DFT results

compound	space group	system	method	remark	result	measured
ordered Rb₀.₅Li₀.₅TaO₃	P4/mmm, #123	-	SevenNet-l3i5 (machine-learned potential)	without LO-TO splitting	highest Γ-point phonon frequency 851 cm⁻¹	-
ordered Zn₀.₇₅Hg₀.₂₅S₀.₂₅Se₀.₅Te₀.₂₅	Pm, #6	-	PET-OMAD-S (machine-learned potential)	-	bulk modulus B 56 GPa	-
AlNbO4	P-4m2	-	PBE0@PBE	-	calculated energy gap 4.90 eV	-
ordered Cd₀.₅Zn₀.₅Te	P3m1, #156	under biaxial strain of +1.5% in the (0001) plane, other dimensions fixed	HSE06@PBE	-	calculated minimum direct band gap 1.274 eV	-
InI	Cmcm	-0.8% uniaxial strain along [010]	DFT (PBEsol)	-	energy relative to the unstrained structure 0.248 meV atom⁻¹; uniaxial stress (tension positive) -0.284 GPa	-
ordered HgS₀.₇₅Se₀.₂₅	P3m1, #156	-	Stillinger-Weber (force field)	-	elastic stiffness c44 20.44 GPa; νH 0.341; isotropic aggregate VP 3.462 km s⁻¹; aggregate shear-wave velocity VS 1.699 km s⁻¹; ΘD (elastic) 192.2 K	-
CdSn2GeO4	Cm	-	rev-vdW-DF2	doubtful	harmonic average of the effective mass of holes over crystal directions 1.663 m₀	-
ordered ScTe₀.₅Se₀.₅	P3m1, #156	under biaxial strain of +1.6% in the (0001) plane, other dimensions fixed	PBE+D3(BJ)	-	average nearest-neighbor distance 2.787 Å; minimum distance from Se to its nearest neighbors 2.621 Å; d_max from Se to its first coordination shell 2.845 Å	-
ordered Y₃Sc₀.₅In₀.₅N₄	C2/m, #12	-	DFT (LDA)	-	formation energy -1.84 eV per atom	-
ordered InTe₀.₅Se₀.₅	-	isolated sheet	HSE06@PBE	-	calculated energy gap 1.78 eV	-
2H-tungsten(IV) sulfide	P6₃/mmc, #194	-	HSE06@PBE	-	calculated energy gap 1.46 eV	band gap = 1.4 eV (layered van der Waals crystal, 300 K, ionic liquid-gated ambipolar transistor transfer curves)
IrPt₂NiSi₄	Pm, #6	-	DFT (PBEsol)	-	mean atomic volume 13.9 Å3/atom	-
ordered Ge₀.₅Si₀.₅O₂	P3, #143	P3 ordering, 62% unlike pairs	DFT (PBEsol)	doubtful: it includes the strain energy of another functional's geometry	configurational energy (P321 ordering taken as zero) 4.292 meV atom⁻¹	-
TaMoS4	-	sheet, -1.6% biaxial strain in its plane	DFT (PBEsol)	-	workfunction 5.97 eV	-
ordered Sn₀.₅Ge₀.₂₅Si₀.₂₅	P3m1, #156	+2% uniaxial strain parallel to [0001]	DFT (PBE)	doubtful	energy relative to the unstrained structure 2.913 meV atom⁻¹	-
Cs3Cl2Br	P-6m2	-	DFT (PBE)	-	bulk modulus B 11 GPa	-
CsRbSnF₆	P3m1, #156	+2% equibiaxial strain in (10-10)	DFT (PBEsol)	-	electron band mass 0.66 m₀	-
ordered Hf₀.₅Zr₀.₅N	P3m1, #156	-	DFT (PBE)	doubtful: it includes the strain energy of another functional's geometry	energy measured from that of the P-6m2 ordering with an unlike-pair fraction of 25% -0.070 meV atom⁻¹	-
Li₂Ti₂CrO₇	P2₁/m, #11	-	PBE+U	-	mean atomic volume 11.0 Å3/atom	-
MnZn₄S₅	P3m1, #156	under biaxial strain of -2.4% in the (11-20) plane, other dimensions fixed	DFT (PBE)	-	magnetic moment 0.50 μB/atom	-
Al₂B₄N₅P	Cm, #8	-	DFT (LDA)	-	mean atomic volume 11.5 Å3/atom	-
antifluorite diberyllium carbide	-	uniaxially strained by +3% along [110], zero transverse strain	DFT (PBE)	-	energy relative to the unstrained structure 8.790 meV atom⁻¹; uniaxial stress (tension positive) 13.40 GPa	-
Ni	Fm-3m	-	AM05	-	elastic stiffness c12 182.4 GPa; elastic stiffness c44 149.6 GPa; maximum atom-resolved spin moment 0.583 μB	C12 = 153 GPa (298 K), C44 = 124.2 GPa (fcc), ordered moment = 0.62 μB (for Ni, neutron scattering)
MoSi2-type AlAu₂	-	-	DFT (PBEsol)	-	DOS near EF (about ±0.2 eV) 0.233 states/eV per atom; mean Fermi velocity ⟨vF⟩ 11.64 10⁵ m/s	-